Computed values

compound	symmetry	system	functional	remark	result	expt.
tetragonal ZnCoMn$_2$O$_4$	#121	-	r2SCAN+U	-	magnetisation with spins free to turn 0.01 T; net moment per magnetic atom with spins free to turn 0.02 μB	-
CaIr3	R-3m	-	r2SCAN	-	net magnetic moment 0.00 μB/atom	-
BaNiS2	Cmcm	-	r2SCAN+rVV10	-	computed band gap 0.08 eV	-
monoclinic ZnTi$_2$GeS$_6$	#6	-	r2SCAN+rVV10	-	volume 20.0 Å³/atom	-
rhombohedral Eu$_3$Cu$_2$Se$_4$	#166	-	r2SCAN	-	computed band gap 0.00 eV	-
monoclinic LaMg$_2$GaO$_5$	#14	-	r2SCAN	-	density 5.61 g/cm³; energy above competing phases 134 meV/atom; cohesive energy 5.55 eV/atom	-
tetragonal TiAg$_5$Hg	#99	spin polarisation off	r2SCAN	-	density 10.62 g/cm³; cohesive energy 2.79 eV/atom; states at Fermi level 0.504 per eV per atom	-
BaY2SnSe6	Pnnm	-	r2SCAN	-	volume 26.5 Å³/atom	-
monoclinic Ti$_2$O$_3$(SO$_4$)	#12	-	r2SCAN+rVV10	-	volume 11.1 Å³/atom	-
tetragonal La438 (La$_4$Ni$_3$O$_8$)	#139	-	r2SCAN+U	-	density 6.87 g/cm³; energy above competing phases 122 meV/atom	-
AlPO4	I41	-	r2SCAN	-	formation energy -2.58 eV/atom	AlPO4 (berlinite, P3121): formation enthalpy = -1692 kJ/mol (298 K)
monoclinic CaSmNiFeO$_6$	#7	-	HSE06	4f levels left out	computed least direct gap 1.62 eV	-
monoclinic GaZr$_2$MoN$_5$	#14	-	r2SCAN	-	volume 12.2 Å³/atom	-
α-bismuth telluride	-	-	r2SCAN+rVV10	-	density 7.59 g/cm³; cohesive energy 2.79 eV/atom	density = 7.73 g/cm³ (tetradymite), cohesive energy = 2.34 eV per atom (heats of formation)
trigonal silica (SiO$_2$)	#152	-	r2SCAN+rVV10	-	formation energy -3.06 eV/atom	formation enthalpy = -910.9 kJ/mol, or -3.147 eV/atom (low quartz (α-quartz), 298 K)
La2PdGe2	I41md	-	r2SCAN	-	net magnetic moment 0.05 μB/atom	-
tetragonal NaMnAs	#129	-	r2SCAN	-	volume 20.4 Å³/atom	volume = 20.87 Å³/atom (diffraction)
tetragonal zinc sulfide (ZnS)	#136	-	r2SCAN+rVV10	-	net magnetic moment 0.00 μB/atom	-
IrSi2	Fm-3m	-	r2SCAN	-	bulk modulus 201 GPa	-
tetragonal Cu$_2$CrO$_5$	#88	-	r2SCAN+U	-	largest atomic moment 0.66 μB; magnetisation 0.00 T; lead of parallel spins over the best other order -9 meV per magnetic atom	-
monoclinic Cs$_4$Cd$_5$PdS$_8$	#5	start: HSE06	GW (G0W0@HSE06)	-	computed band gap 3.19 eV	-
tetragonal Sc$_2$TiSi	#86	-	r2SCAN	-	density 3.46 g/cm³; energy above competing phases 90 meV/atom; cohesive energy 4.82 eV/atom; states at Fermi level 0.57 per eV per atom	-
Ca2MnAl3	P4332	(210) surface	r2SCAN	-	work function 3.37 eV	-
trigonal ZrMn$_2$Ir$_3$	#164	-	r2SCAN	-	shear modulus 108 GPa; Young's modulus 272 GPa	-